Calculated properties

Crystal; Space group; Case; Functional; Remark; Result; expt.
SeTe₂Ti₃; C2/m, No. 12; -; r²SCAN+D3(BJ); -; "ρ_calc 6.234 g/cm^3; average nearest-neighbour interatomic distance 2.661 angstrom; lattice parameter along the a axis 14.83 angstrom; cell length b 4.941 angstrom; c lattice constant 6.945 angstrom; conventional-cell β 90.31 degrees"; -
Zr5NbB3C2; C2/m; -; r²SCAN+SOC; doubtful: it includes the strain energy of another functional's geometry; mixing energy relative to Zr₅NbC₅ and Zr₅NbB₅ in the C2/m structure -35.58 meV/atom; -
AuBi₂Y; P4/mmm, No. 123; tin-on-bismuth substitution, 1 in 16; optB88-vdW; -; average DOS within approximately ±0.4 eV of the Fermi level 0.473 states/eV per atom; -
FePdPt₄; P4/mmm, No. 123; (110) facet, 7.7 Å film; PBEsol; -; total magnetic moment per atom 0.67 μ_B/atom; -
La₂NiO₄; Cmce, No. 64; -; PET-OMat-S (machine-learned potential); doubtful: it relaxed to a cell whose proportions differ from the given one's by over 8%; V/N 13.9 Å³/atom; volume 13.46 Å³/atom (diffraction)
In₂O₃Ti; Pnma, No. 62; (100) facet, 6.0 Å film; vdW-DF-cx; -; conduction band minimum below the vacuum level 2.54 eV; -
LaCu3; P63/mmc; -; PET-OMat-S (machine-learned potential); -; "elastic constant C44 31.35 GPa; highest Gamma-point phonon wavenumber of the calculated cell 203.8 cm^-1; Poisson's ratio (Voigt–Reuss–Hill average) 0.397"; -
Ge₂IrPd; Pmn2₁, No. 31; -; PBEsol; -; formation energy -0.45 eV/atom; -
Pd₉TeY₂; P4/mmm, No. 123; scandium-on-yttrium substitution, 1 in 4; HSE06; -; average DOS within approximately ±0.4 eV of the Fermi level 0.296 states/eV per atom; -
IrPd3As8; R-3; Sb substituting for As (next to 1 As and 3 Pd), 1 in 16; PET-OMat-S (machine-learned potential); -; substitutional energy 0.20 eV; -
Ag₃K₂LiO₈V₂; P4̄, No. 81; -; HSE06; -; formation energy -1.76 eV/atom; -
thortveitite-type Ge₂In₂O₇; -; calcium-on-indium substitution, 1 in 6; PBEsol; -; substitutional energy -1.53 eV; -
delafossite AgAlO₂; R3̄m, No. 166; tellurium-on-silver substitution, 25% Te; TASK; -; "spectral reflectance at 589 nm 12.46 %; n(589 nm) 2.084; imaginary part of the refractive index at 589 nm 0.106; n(193 nm) 1.831; imaginary part of the refractive index at 193 nm 0.823"; -
N₂Zr₅; P1̄, No. 2; -; OFR2; -; average DOS within approximately ±0.4 eV of the Fermi level 0.688 states/eV per atom; -
Cu3AsSe4; I-42m; Te substituting for Se, 1 in 16; PBEsol; -; average DOS within approximately ±0.4 eV of the Fermi level 0.404 states/eV per atom; -
CrFeGaMn; F4̄3m, No. 216; neutral chromium-on-manganese antisite defect, 32-atom cell, from the pure elements; r2SCAN; doubtful: the cells may be in different spin or electronic states, so their differences needn't come from the stated change; energy of formation -0.96 eV; -
CuGeZr; Pnma, No. 62; -; PET-OMat-S (machine-learned potential); -; V/N 16.4 Å³/atom; -
YScN2; Cmmm; P substituting for N (site 4 of 4), 1 in 24; HSE06; -; "computed width of the largest electronic gap close to EF 0.823 eV; computed HOMO-LUMO energy gap ΔEHL 0.823 eV"; -
Ag₄PtZn₄; Cm, No. 8; -; HISS; -; computed E_gap 0.00 eV; -
CaRuCoAs2; I-4m2; -; LDA; -; computed E_gap 0.00 eV; -
AgTiZr; -; thin (100)-oriented layer, about 9 Å thick; HSE06; -; computed E_gap 0.00 eV; -
CrP₂; C2/m, No. 12; (100) facet, 3.5 Å film; PBEsol; -; vacuum work function 4.73 eV; -
Zr2Pd2AlSb; I-42d; -; PBEsol; -; elastic-constant Debye temperature TD 344.4 K; -
InAl2GaP2Sb2; P1; -; r2SCAN; -; V/N 25.7 Å³/atom; -